At the HSE06@PBE level, cubic GaN (+3% biaxial strain in (001), no Poisson relaxation) shows a computed minimum vertical band gap of 2.463 eV. When unstrained GaN (sphalerite, F-43m) is measured, the band gap is 3.27 eV.
At the DFT-PBEsol level, Si6C in #160 (-1.5% axial strain in the [11-20] direction) shows a lattice parameter a of 3.622 angstrom, a unit-cell parameter c of 63.52 angstrom, a mass density of 2.518 g cm⁻³, a mean NN distance of 2.149 angstrom, a minimum distance from Si to its nearest neighbors of 1.910 angstrom and a longest Si–neighbour distance in the first coordination sphere of 2.341 angstrom.
According to GFN1-xTB (tight binding), Ga3PAs2 in #156 (applied [0001]–[1-100] shear of +2.25%) has an E_strain of 1.025 meV/atom and a shear stress τ of 0.620 GPa.
According to DFT-PBE, CuPH4 in Cmmm has a DOS(E_F) of 0.145 states/eV per atom.
At the vdW-DF-cx level, HfZrO4 in Pmmn (-2% biaxial strain in the (001) plane) (remark: doubtful) shows a hole effective mass (harmonic mean over directions) of 1.129 m_0.
At the DFT-PBEsol level, Y4SiO8 in #12 (P = 1.5 GPa) shows an average electron effective mass of 0.56 m_0.
According to DFT (LDA), AgCrSeTe in #160 (biaxially strained by +3% in the (0001) plane) has a maximum site-projected spin moment of 2.850 μB and a mean in-plane normal stress in the tension-positive convention of 2.628 GPa.
According to DFT-PBEsol, B2 NbRu has a mean atomic volume of 15.4 A^3/atom. As measured, it has a volume of 16.14 Å³/atom (diffraction).
According to DFT-PBEsol, ordered CGe1.5Si1.5 in #8 has a formation energy per atom of 0.35 eV per atom.
According to DFT-PBEsol, Cu2ZnSnS4 in #82 (applied [001]–[110] shear of +1.5%) has an E_strain of 0.595 meV/atom and a shear stress τ of 0.655 GPa.
At the DFT-PBEsol level, ordered TaSi0.75Ge0.25 in #47 (P = 10 GPa) shows a near-Fermi-level density of states (DOS, window half-width ≈ 0.2 eV) of 0.402 states/eV per atom.
According to DFT-PBEsol, La2TiAlS6 in #123 has a mean atomic volume of 19.9 A^3/atom.
According to PET-OMAD-S (machine-learned potential), ordered Sc0.8Ga0.2N in #139 (remark: without LO-TO splitting) has a highest Γ-point phonon frequency of 701 cm-1.
At the PBEsol+D3(BJ) level, Cu2InGaO4 in #10 (remark: doubtful) shows a hole effective mass (harmonic mean over directions) of 1.043 m_0.
According to rev-vdW-DF2, GeSb2S4 in #160 (+1.5% axial strain in the [11-20] direction) has a lattice parameter a of 3.865 angstrom, a unit-cell parameter c of 37.50 angstrom, a mass density of 4.520 g cm⁻³, a mean NN distance of 2.654 angstrom, a minimum distance from S to its nearest neighbors of 2.514 angstrom and a longest S–neighbour distance in the first coordination sphere of 2.922 angstrom.
At the DFT (LDA) level, Ge2N2O in #36 (biaxially strained by +2% in the (001) plane) shows an E_strain of 6.149 meV/atom and a mean in-plane normal stress in the tension-positive convention of 3.864 GPa.
According to DFT-PBE, FeCoPtNi in P4mm has a mean atomic volume of 12.5 A^3/atom.
According to rev-vdW-DF2, HfTe2 in #164 (remark: without LO-TO splitting) has a highest Γ-point phonon frequency of 170 cm-1.
According to GFN1-xTB (tight binding), α-Si3N4 (biaxially strained by -2.4% in the (0001) plane) has an E_strain of 14.58 meV/atom and a mean in-plane normal stress in the tension-positive convention of -8.587 GPa.
At the Stillinger-Weber (force field) level, ordered ZnSe0.25Te0.75 in #6 shows a bulk modulus B of 65 GPa.
According to AM05, CoPt2Ni in #47 (biaxially strained by -4.5% in the (001) plane) has a net spin moment of 0.68 μB/atom.
According to PET-OMat-S+D3(BJ) (machine-learned potential), ordered Hg0.5Zn0.5S in #156 has an elastic stiffness coefficient c44 of 19.34 GPa, a Hill-averaged Poisson ratio of 0.349, a v_L (polycrystal) of 3.867 km/s, a polycrystalline transverse sound velocity of 1.862 km/s and a Debye temperature (elastic) of 220.7 K.
At the DFT-PBE level, NaInPI in #160 shows a hole effective mass (harmonic mean over directions) of 0.322 m_0.
At the optB88-vdW level, Sb2Te3 in R-3m (+1% biaxial strain in the (0001) plane) shows an E_strain of 1.298 meV/atom and a mean in-plane normal stress in the tension-positive convention of 0.599 GPa.